In experiments on Ca2MgSi2O7 (P-421m), the C33 is 151 GPa (295 K, piezoelectric resonance), the C44 is 30 GPa (295 K, piezoelectric resonance) and the C66 is 54 GPa (295 K, piezoelectric resonance). At the PBE+D3 level, tetragonal dicalcium magnesium disilicate [P-42_1m, #113] shows an elastic constant C33 of 156 GPa, an elastic constant C44 of 25.9 GPa and an elastic constant C66 of 59.6 GPa.
In the lab, ZrSiO4 (I41/amd) shows an electronic permittivity of 3.84 (zircon, at optical frequencies, approximate). According to RPBE, tetragonal zirconium silicate [I4_1/amd, #141] has an electronic permittivity of 4.17.
Experiment gives NiAl (Pm-3m) a = 2.887 Å (B2). At the HSE06+D3 level, beta-nickel monoaluminide shows a lattice constant a of 2.823 Å.
At the HSEsol level, TlInP2Se6 [P-1] shows a lattice constant a of 6.432 Å, a lattice constant b of 7.672 Å, a lattice constant c of 12.088 Å, a cell angle α of 101.54 degrees, a cell angle β of 93.42 degrees and a cell angle γ of 111.93 degrees.
According to hybrid DFT (HSE06), monoclinic chromium tetraphosphide [C2/c, #15] has a Debye temperature of 616 K.
In experiments on NaH (Fm-3m), the volume is 14.53 Å³/atom (diffraction). According to revPBE, rock-salt sodium hydride has a volume of 14.9 Å³/atom.
Experimentally, KBr (Fm-3m) has a C44 of 5.1 GPa (cubic, single crystal, 298 K). At the optB86b-vdW level, rock-salt potassium bromide shows an elastic constant C33 of 41.8 GPa, an elastic constant C44 of 4.8 GPa and an elastic constant C66 of 4.8 GPa.
According to DFT-PBEsol, Zr2SnC MAX phase [P63/mmc] has an elastic constant C33 of 244 GPa, an elastic constant C44 of 98.1 GPa and an elastic constant C66 of 87.6 GPa.